Q: What does HSE06 give for BaAu₂HfS₄ [I222, #23] (on the lattice of BaAu2HfSe4)?
A: The calculated lowest direct band-gap energy E_dir is 2.813 eV.

Q: What does HSE06 give for Na₄GaCl₅ [C2/m, #12] (+1% biaxial strain in the (001) plane)?
A: The calculated lowest direct band-gap energy E_dir is 4.917 eV, the E(ε) − E(0) is 0.442 meV atom⁻¹ and the average in-plane stress (tensile positive) is 0.438 GPa.

Q: What does r2SCAN give for Ca₃Cu₂Zn₂P₄ [P-3m1, #164]?
A: The calculated lowest direct band-gap energy E_dir is 0.603 eV.

Q: What does PBE0@PBE give for MgMoN₂ [P6₃/mmc, #194] (+3% biaxial strain in the (0001) plane, other dimensions held)?
A: The calculated lowest direct band-gap energy E_dir is 2.850 eV.

Q: What does r2SCAN0 give for ReO3-type WO₃ (+3% shear strain between [110] and [001])?
A: The calculated lowest direct band-gap energy E_dir is 3.719 eV.
In the lab, unstrained WO3 (P21/c) shows a smallest direct gap of 3.5 eV (direct optical gap, photoelectrochemical).

Task: estimate the evGW0@r2SCAN result for dolomite (CaMgC₂O₆) (+1.6% uniaxial strain along [11-20]).
Answer: calculated lowest direct band-gap energy E_dir 9.783 eV

Task: estimate the HSE06+D3(BJ) result for C₂₄H₁₆ [P2₁, #4].
Answer: calculated lowest direct band-gap energy E_dir 1.627 eV
As measured, C24H16 (P21) has an optical gap of 2.21 eV (film, UV-vis absorption onset).

Task: estimate the HSE03 result for HgGa₂S₂Se₂ [P1, #1].
Answer: calculated lowest direct band-gap energy E_dir 1.998 eV and hole effective mass m_h* harmonically averaged over directions 0.398 m_0